Computed values

* Pt5PdNi6 (Immm): PBEsol+DMFT computed E_gap 0.00 eV
* Na2Li2NpO5 (Cm), (010) surface, 6.7 Å film: hybrid DFT (HSE06) computed E_gap 3.41 eV
* Y2Pt2Sn (P4/mbm), (100) surface, 7.6 Å film: HISS+SOC computed E_gap 0.00 eV
* Y2Pt6Al (C2/m): DFT (r2SCAN) computed E_gap 0.00 eV
* WRhPt (Imm2), (100) surface, 4.1 Å film: hybrid DFT (HSE06) computed E_gap 0.00 eV
* vanadium gallium carbide (V6Ga2C) (I4/mmm, no. 139), (101) facet, 4.4 Å film: hybrid DFT (HSE06) computed E_gap 0.00 eV
* antifluorite Mg2Ge (Fm-3m): GW (G0W0@HSE06) computed E_gap 0.56 eV; vs expt.: band gap = 0.74 eV (extrapolated to 0 K)
* Mg2ZnN2 (I4/mmm): hybrid DFT (HSE06) computed E_gap 1.36 eV
* O3-NaTiS2, (11-20) facet, 3.5 Å film: hybrid DFT (HSE06) computed E_gap 0.00 eV
* Li6NCl3 (P-3m1, no. 164): TASK computed E_gap 3.65 eV
* tantalum germanide (TaGe) (P213, no. 198), (001) facet, 5.1 Å film: DFT (PBEsol) computed E_gap 0.00 eV
* Pd2Cu (I4/mmm), (001) surface, 11.0 Å film: r2SCAN+SOC computed E_gap 0.00 eV
* MgAg2SiTe4 (I-42m, no. 121), (100) facet, 9.4 Å film: DFT (r2SCAN) (remark: doubtful: the cells may differ in a second way, such as a distortion that only some of them made, so their differences needn't come from the stated change) computed E_gap 0.83 eV
* yttrium scandium antimonide (Y4ScSb5) (I4/m, no. 87), (100) facet, 19.1 Å film: hybrid DFT (HSE06) computed E_gap 0.00 eV
* scandium rhodium germanide (Sc6Rh5Ge) (Immm, no. 71), (001) facet, 20.5 Å film: DFT (PBEsol) computed E_gap 0.00 eV
* barium lanthanum copper sulfide (BaLaCuS3) (P21/m, no. 11), (010) facet, 4.1 Å film: DFT (PBEsol) computed E_gap 1.80 eV
* La-Ni-Ga compound La3Ni4Ga2 (C2/m, no. 12), (010) facet, 4.2 Å film: hybrid DFT (HSE06) computed E_gap 0.00 eV
* cesium chromium selenide (CsCrSe2) (R-3m, no. 166), (11-20) facet, 9.6 Å film: r2SCAN+rVV10 computed E_gap 0.52 eV
* Ca2AsH (P4/nmm): hybrid DFT (HSE06) computed E_gap 1.47 eV
* Lu4NO3 (Pm-3m, no. 221): AM05 computed E_gap 0.00 eV
* Sr4O3F2 (C2/m, no. 12), (010) facet, 7.2 Å film: HSEsol computed E_gap 3.11 eV
* Fr2MoOCl5 (I4mm, no. 107), (100) facet, 7.3 Å film: DFT (PBEsol) computed E_gap 0.79 eV
* Ir-Zn-Ga compound Ir3ZnGa2 (P4/mmm, no. 123), (110) facet, 4.3 Å film: hybrid DFT (HSE06) computed E_gap 0.00 eV
* yttrium cobalt germanide (YCo2Ge2) (P4/nmm, no. 129): hybrid DFT (HSE06) computed E_gap 0.00 eV